At the r2SCAN level, Sr₂ThLi₂S₅ (C2/m) shows a static dielectric constant of 14.
According to PBEsol, TaNb5As2P4 (Imm2) (-3% biaxial strain in the (001) plane, other dimensions held) (remark: without LO-TO splitting) has a highest phonon wavenumber at q = 0 (without LO–TO splitting) of 418 cm⁻¹.
According to LDA, TiNiSi (P-62m) has a density of electronic states g(E) within roughly 0.2 eV on either side of the Fermi level of 0.663 states/eV per atom.
At the r2SCAN level, Mg₃HgO₄ (C2/m) shows an electron effective mass of 0.29 m₀.
At the LDA level, CsCl-type CoTi shows a density of electronic states g(E) within roughly 0.4 eV on either side of the Fermi level of 1.367 states/eV per atom and a largest atomic spin magnetic moment of 0.000 μB.
At the LDA level, PbTa2O6 (P4/mmm) (+2.25% uniaxial strain along [001]) shows a mean electronic dielectric constant ε_∞ of 6.098, a static refractive index n(0) averaged over directions of 2.469 and a birefringence (n_e − n_o) of -0.099.
At the SCAN level, NaIn₂GaBr₄ (P2/m) shows a calculated E_g (direct) of 1.630 eV.
According to HSE06, BaAlZn2Ga2 (P-3m1) has a calculated E_g of 0.0 eV.
At the LDA level, Hf₃CB₂ (I4/mmm) shows a calculated E_g of 0.0 eV.
According to PBEsol, PbSnO₃ (lead metastannate) (Pnma) (remark: without LO-TO splitting) has a highest phonon wavenumber at q = 0 (without LO–TO splitting) of 702 cm⁻¹.
At the LDA level, Ba₂SiSe₅ (Cm) shows a hole effective mass (harmonic mean over directions) of 0.638 m₀.
According to r2SCAN, NaICl₂ (P6₃/mmc) has an average volume per atom of 32 Å^3/atom.
At the B1WC level, Ba₂ZrGeO₆ (P4/mmm) (constrained to the Ba₂ZrSnO₆ lattice) shows a calculated E_g (direct) of 2.880 eV.
According to vdW-DF3-opt2, Hf3Si3N8 (R-3m) has a calculated E_g of 1.4 eV.
At the PBEsol level, Au₂Cu₃ (I4/mmm) shows an average volume per atom of 14 Å^3/atom.
According to PBEsol+D3(BJ), CSe2 (Cmce) (at 6 GPa) has an average volume per atom of 19 Å^3/atom.
At the r2SCAN-L level, BaPd₂P₂ (P4/mmm) shows a formation enthalpy of -0.8 eV per atom.
According to r2SCAN, c-titanium disulfide has an average volume per atom of 20 Å^3/atom. Experiment gives TiS2 (C2/m) a volume of 39.12 Å³/atom (diffraction).
At the rVV10 level, CaAsS3 (R-3) shows an elastic stiffness coefficient c33 of 31.16 GPa, an elastic stiffness coefficient c44 of 9.77 GPa, a maximum phonon frequency at Γ (simulation cell) of 384.0 cm⁻¹ and a Voigt-Reuss-Hill Poisson ratio ν_VRH of 0.256.
At the PBEsol level, BaPtZnGa₂ (I4̄m2) shows a calculated E_g of 0.0 eV.
At the r2SCAN level, Mo₄PdSi₅ (P4/mmm) shows a density of electronic states g(E) within roughly 0.2 eV on either side of the Fermi level of 0.762 states/eV per atom.
At the PBEsol level, MnCu₂SnTe₃Se (Cm) (constrained to the MgCu₂SnTe₃Se lattice) shows a net magnetization of 0.6 Bohr magnetons per atom.
At the r2SCAN+rVV10 level, FeCo₂Rh (I4̄m2) (pressure: 4 GPa) shows a net magnetization of 1.9 Bohr magnetons per atom.
According to WC, LiCu₃ (R3̄m) has a density of electronic states g(E) within roughly 0.4 eV on either side of the Fermi level of 0.285 states/eV per atom.
At the PET-OMat-S (machine-learned potential) level, SbGaS₃ (R3c) (remark: doubtful: the cell is unstable against strain in DFT) shows an elastic stiffness coefficient c11 of 52.91 GPa, an elastic stiffness coefficient c12 of 68.36 GPa, an elastic stiffness coefficient c13 of 9.75 GPa, an elastic stiffness coefficient c33 of 42.20 GPa and an elastic stiffness coefficient c44 of -4.08 GPa.
At the PBEsol level, LuFCl₂ (C2/c) (pressure: 16 GPa) (remark: without LO-TO splitting) shows a highest phonon wavenumber at q = 0 (without LO–TO splitting) of 581 cm⁻¹.
At the r2SCAN+SOC level, tetragonal CsO2 (I4/mmm) shows an average volume per atom of 23 Å^3/atom. When it is measured, the volume is 24.55 Å³/atom (diffraction).
According to HSE06, CuPt₃Al₈ (Pm3̄m) (remark: doubtful; without LO-TO splitting) has a highest phonon wavenumber at q = 0 (without LO–TO splitting) of 329 cm⁻¹.
According to r2SCAN+rVV10, MgBi₂F₁₂ (P1̄) has a formation enthalpy of -2.4 eV per atom.
According to r2SCAN+D3(BJ)-ATM, Rb₂CuAgZn₂Se₄ (C2/m) (remark: without LO-TO splitting) has a highest phonon wavenumber at q = 0 (without LO–TO splitting) of 315 cm⁻¹.
According to HSE06, Mg₂GeZn₂O₅ (R3m) has a calculated E_g (direct) of 1.734 eV and a hole effective mass (harmonic mean over directions) of 2.542 m₀.
According to PET-OMat-S (machine-learned potential), Mn₂P (dimanganese phosphide) (I4/mcm) has a formation enthalpy of -0.3 eV per atom.